We ran MACE-MPA-0 (machine-learned potential) on NiPtFe in I4mm, No. 107 and found that its formation enthalpy is -0.13 eV per atom.
We ran r2SCAN+D3(BJ)-ATM+SOC on GaTaHf in Ima2, No. 46 and found that its atomic volume is 17.8 Å^3/atom.
When ZnCd₅SeS₃Te₂ in Cm, No. 8 (-1% biaxial strain in the (010) plane) is calculated with GGA-PBEsol, the min. optical phonon freq. at Γ (imag. as negative) is 30.39 cm⁻¹.
When RhMg₂ in C2/c, No. 15 is calculated with HSE, the atomic volume is 16.3 Å^3/atom.
When Ru₂HfSi₂ in I4/mmm, No. 139 is calculated with r2SCAN+rVV10, the atomic volume is 15.2 Å^3/atom.
When Cu₂Au₂YSr in P3̄m1, No. 164 is calculated with LDA, the formation enthalpy is -0.49 eV per atom.
When VSnS₄ in P2/m, No. 10 is calculated with r2SCAN+D3(BJ), the formation enthalpy is -0.75 eV per atom.
When GeF₄ in I4̄3m, No. 217 (at 2 GPa) is calculated with LDA, the atomic volume is 12.5 Å^3/atom. As measured, GeF4 (I-43m) at ambient pressure has a volume of 16.50 Å³/atom (diffraction).
We ran r²SCAN on Pt₃IrTi₄Ge₄ in P4̄3m, No. 215 and found that its formation enthalpy is -0.93 eV per atom.
We ran GGA-PBEsol on chalcopyrite ZnSiAs₂ (remark: doubtful) and found that its low-frequency dielectric constant is 14.5.
We ran SevenNet-l3i5 (machine-learned potential) on AlGaB₂P₄ in Amm2, No. 38 and found that its elastic Debye temperature θD is 564.1 K.
We ran SOGGA on CoRhP in P4/nmm, No. 129 and found that its atomic volume is 11.5 Å^3/atom.